First-principles data

Ca₃Pd₆Sn₅ (space group Pmmn, no. 59) by r2SCAN meta-GGA → volume per atom 21.0 Å³ per atom
MgBeSn₂As₄ (space group I4̄, no. 82) by r2SCAN meta-GGA → volume per atom 24.8 Å³ per atom
rock-salt NbC (space group Fm3̄m, no. 225) by DFT (PBEsol) → volume per atom 11.0 Å³ per atom [experiment: volume 11.16 Å³/atom (diffraction)]
2H-NbSe₂, no spin by r2SCAN+rVV10 → volume per atom 21.9 Å³ per atom [experiment: NbSe2 (P63/mmc): volume 21.44 Å³/atom (diffraction)]
CoAl₄ (space group Cmmm, no. 65) by r2SCAN meta-GGA → volume per atom 14.9 Å³ per atom
Zr₄CoPd (space group I422, no. 97) by r2SCAN meta-GGA → volume per atom 19.3 Å³ per atom
LaZrPt (space group P4/nmm) by r2SCAN meta-GGA → volume per atom 25.9 Å³ per atom
Ba₁₆Cu₃₂O₃₁Se (space group Imm2, no. 44) by HSE06 hybrid DFT → volume per atom 17.1 Å³ per atom
Y3Zn2Al (space group P-3m1) by r2SCAN+rVV10 → volume per atom 22.7 Å³ per atom
YWN₂ (space group P1̄, no. 2) by r2SCANh → volume per atom 11.7 Å³ per atom
MgGe₂Se₄ (space group R3m, no. 160) by r2SCAN+rVV10 → volume per atom 23.3 Å³ per atom
Sc₄Sb₃Te (space group Cmmm, no. 65) by r2SCAN+rVV10 → volume per atom 25.2 Å³ per atom
Cu16Mo8O31S (space group P1) by r2SCANh → volume per atom 14.5 Å³ per atom
Bi₈Se₃ (space group R3̄m, no. 166) by r2SCAN+rVV10 → volume per atom 32.4 Å³ per atom
BaTa₄O₆ (space group P4/mmm, no. 123) by HSE06 hybrid DFT → volume per atom 12.9 Å³ per atom
Ag6Au3Cd2 (space group P-1) by r2SCAN meta-GGA → volume per atom 17.8 Å³ per atom
Mg₄Mn₅Te₃O₁₈ (space group C2/c, no. 15) by r2SCAN+U → volume per atom 11.9 Å³ per atom
Sr10Bi4O3 (space group I4/mmm) by r2SCAN+rVV10 → volume per atom 29.0 Å³ per atom
Li₅ICl₄ (space group R3̄m, no. 166) by r2SCAN meta-GGA → volume per atom 18.9 Å³ per atom
alpha-Bi₂Se₃ by SCAN → volume per atom 29.7 Å³ per atom [experiment: volume 28.38 Å³/atom (diffraction)]
Ba2Pt3 (space group R-3m) by r2SCAN meta-GGA → volume per atom 25.5 Å³ per atom
RbAg2SbS4 (space group P3221) by r2SCAN+rVV10 → volume per atom 26.2 Å³ per atom [experiment: volume 26.49 Å³/atom (diffraction)]
Sc₄AsTe₃ (space group Cmmm, no. 65) by DFT (PBEsol) → volume per atom 23.4 Å³ per atom
ScNi (space group Pm-3m), no spin by r2SCAN meta-GGA → volume per atom 15.6 Å³ per atom [experiment: ScNi (Pm-3m): volume 15.94 Å³/atom (diffraction)]